Simulation summary

We ran DFT-r2SCAN on intermetallic LaGa₂ (space group #141) (NM calculation) and found that its E_form is -0.80 eV atom⁻¹. Experimentally, LaGa2 (P6/mmm) has a formation enthalpy of -207.6 kJ/mol (298 K, direct synthesis calorimetry).

We ran r²SCAN+rVV10 on zinc nickel sulfide (ZnNi₃S₄) (space group #31) and found that its E_form is -0.59 eV atom⁻¹.

When CrFeLaMnN₄ (space group #1) is calculated with DFT-r2SCAN, the E_form is -0.78 eV atom⁻¹.

When Zn3Bi (space group P-3) is calculated with r²SCAN+rVV10, the E_form is 0.01 eV atom⁻¹.

When silver hafnium titanium oxide (Ag₂HfTiO₅) (space group #1) is calculated with DFT-r2SCAN, the E_form is -2.38 eV atom⁻¹.

We ran DFT-r2SCAN on iron tantalum nitride (FeTa₃N₆) (space group #38) and found that its E_form is -0.78 eV atom⁻¹.

We ran r²SCAN+rVV10 on HfO(CO3) (space group Pbca) and found that its E_form is -2.62 eV atom⁻¹.

We ran DFT-r2SCAN on lutetium gallium oxide (LuGa₃O₆) (space group #166) and found that its E_form is -2.43 eV atom⁻¹.

We ran DFT-r2SCAN on LuCuZnAs2 (space group P3m1) and found that its E_form is -0.75 eV atom⁻¹.

When strontium ruthenium tungsten oxide (Sr₄Ru₂WO₁₂) (space group #148) is calculated with DFT-r2SCAN, the E_form is -2.38 eV atom⁻¹.

We ran r²SCAN+rVV10 on zirconium tin sulfide (ZrSnS₄) (space group #13) and found that its E_form is -1.10 eV atom⁻¹.

When lanthanum gold sulfide (LaAu₃S₃) (space group #13) is calculated with r²SCAN+rVV10, the E_form is -0.89 eV atom⁻¹.

When CaTcO3 (space group R-3c) is calculated with DFT-r2SCAN, the E_form is -2.41 eV atom⁻¹.

We ran r²SCAN+rVV10 on O₂SeY₂ (space group #139) and found that its E_form is -3.42 eV atom⁻¹.

When CrZn3P4 (space group P21/c) is calculated with r²SCAN+rVV10, the E_form is -0.21 eV atom⁻¹.

When Al₄C₂Ge (space group #12) is calculated with DFT-r2SCAN, the E_form is 0.03 eV atom⁻¹.